{"compound": "TiCa2O4", "space_group": "No. 227", "method": "r2SCAN meta-GGA", "shear modulus [GPa]": 64, "Young's modulus [GPa]": 166}
{"compound": "Zn2GaSbN4", "space_group": "Pc", "method": "r²SCAN+rVV10", "shear modulus [GPa]": 81, "Young's modulus [GPa]": 210}
{"compound": "MoTi7Al16O40", "space_group": "No. 25", "method": "HSE06 hybrid DFT", "remark": "the magnetic order is undecided", "net moment [μB/atom]": 0.03}
{"compound": "Hf2CrN4", "space_group": "No. 227", "method": "r2SCAN meta-GGA", "net moment [μB/atom]": 0.00}
{"compound": "HfTmN2", "space_group": "No. 166", "method": "DFT (PBEsol)", "volume [Å³/atom]": 12.2}
{"compound": "Al4LaC3N", "space_group": "No. 8", "method": "r2SCAN meta-GGA", "net moment [μB/atom]": 0.00}
{"compound": "OsGaAl", "space_group": "Fdd2", "method": "r2SCAN meta-GGA", "net moment [μB/atom]": 0.00}
{"compound": "TaAuO3", "space_group": "No. 12", "system": "H(i) center", "method": "r²SCAN, against HSE06's band edges", "defect's donor level, below the conduction-band bottom [eV]": 0.98, "defect's acceptor level, above the valence-band top [eV]": 1.64, "defect's deepest level, from the nearer band edge [eV]": 0.98, "formation energy of interstitial H⁺ at the valence-band top [eV]": -0.33}
{"compound": "SnBa2S4", "space_group": "No. 14", "method": "G0W0 with spin-orbit coupling", "calculated band gap [eV]": 3.56}
{"compound": "Nb10O23 (201) surface", "space_group": "No. 12", "method": "r2SCAN meta-GGA", "work function [eV]": 3.36}
{"compound": "ordered In0.5Al0.5P", "space_group": "No. 122", "method": "r²SCAN+rVV10", "volume [Å³/atom]": 22.8}
{"compound": "pyrochlore Hf2La2O7", "method": "an estimate of Ce³⁺'s light (PBEsol ΔSCF and a learned potential's force constants)", "estimated Stokes shift of Ce³⁺ [eV]": 0.14, "estimated width of each of Ce³⁺'s two emission bands at 300 K [meV]": 153}
{"compound": "MoP (10-11) surface", "space_group": "No. 187", "method": "RPBE", "adsorption energy of whole N2 in RPBE [eV]": -0.57}
{"compound": "Ru4Ta5O18", "space_group": "P42/mnm", "method": "r2SCAN meta-GGA", "volume [Å³/atom]": 11.2}
{"compound": "Bi7Na3K3Te14", "space_group": "No. 148", "method": "r²SCAN+rVV10", "shear modulus [GPa]": 15, "Young's modulus [GPa]": 38}
{"compound": "Zr5TiNi6BAs5", "space_group": "P21/m", "method": "r2SCAN meta-GGA", "net moment [μB/atom]": 0.00}
{"compound": "AlTe3", "space_group": "No. 164", "system": "scheme: MBD-FI, parts: layers", "method": "HSE06+TS (on r²SCAN+D4's structures)", "exfoliation energy in HSE06+TS [meV/Å²]": 17.6}
{"compound": "VAg2KO4", "space_group": "No. 140", "method": "HSE06 hybrid DFT", "calculated least direct gap [eV]": 3.15}
{"compound": "WV2O8", "space_group": "No. 164", "method": "r²SCAN+D4", "shear modulus [GPa]": 24, "Young's modulus [GPa]": 60}
{"compound": "InScO3", "space_group": "No. 161", "method": "HSE06 hybrid DFT", "net moment [μB/atom]": 0.00}
{"compound": "AlSi2P", "space_group": "R3m", "method": "r²SCAN+rVV10", "volume [Å³/atom]": 20.4}
{"compound": "CaSrBaH4Cl2", "space_group": "No. 107", "method": "DD-RSH-CAM with spin-orbit coupling", "calculated excess of the least direct gap over the band gap by DD-RSH-CAM [eV]": 0.58}
{"compound": "Ga2AgZr7 (001) surface", "space_group": "No. 123", "method": "r2SCAN meta-GGA", "surface energy [J/m2]": 1.42}
{"compound": "CuSiB6", "space_group": "No. 64", "method": "r2SCAN meta-GGA", "density [g/cm³]": 3.65, "energy above competing phases [meV/atom]": 53, "cohesive energy [eV/atom]": 5.67}